Computed values

Al3 Ir1 Ni1 Rh1 in P4mm; PBE (remark: without LO-TO splitting); highest-frequency Γ mode without LO–TO splitting: 397 1/cm
Bi1 In5 Sb4 in R3m; SevenNet-l3i5 (machine-learned potential) (remark: without LO-TO splitting); highest-frequency Γ mode without LO–TO splitting: 152 1/cm
MgGeO3 in C2/m; PBE (remark: without LO-TO splitting); highest-frequency Γ mode without LO–TO splitting: 787 1/cm [experimental value: MgGeO3 (R-3): highest zone-centre phonon = 722 cm⁻¹ (powder, Raman and infrared spectroscopy)]
Hf1 Mo1 N2 in P-6m2; SevenNet-l3i5 (machine-learned potential) (remark: without LO-TO splitting); highest-frequency Γ mode without LO–TO splitting: 695 1/cm
C5 W6 in C2/m; PET-OMat-S (machine-learned potential) (remark: without LO-TO splitting); highest-frequency Γ mode without LO–TO splitting: 710 1/cm
ordered W0.75Mo0.25Si2 in Cmmm; PBE (remark: without LO-TO splitting); highest-frequency Γ mode without LO–TO splitting: 433 1/cm
Cu1 Mn1 Zn2 in P4/mmm; PBE (remark: without LO-TO splitting); highest-frequency Γ mode without LO–TO splitting: 236 1/cm
Y2Sc2Si3 in P-6m2; PET-OMat-S (machine-learned potential) (remark: without LO-TO splitting); highest-frequency Γ mode without LO–TO splitting: 362 1/cm
S4 Sn1 Zr1 in Imma; MACE-MPA-0+D3(BJ) (machine-learned potential) (remark: without LO-TO splitting); highest-frequency Γ mode without LO–TO splitting: 328 1/cm
Sb1 Sc1 Se2 Te1 in R3m; rev-vdW-DF2 (remark: without LO-TO splitting); highest-frequency Γ mode without LO–TO splitting: 247 1/cm
Mo1 S4 Se2 W2 in Cm; PET-OMat-S+D3(BJ) (machine-learned potential) (remark: without LO-TO splitting); highest-frequency Γ mode without LO–TO splitting: 425 1/cm
Ag2 Br1 Cl3 Li2 in R3m; PET-OMat-S (machine-learned potential) (remark: without LO-TO splitting); highest-frequency Γ mode without LO–TO splitting: 330 1/cm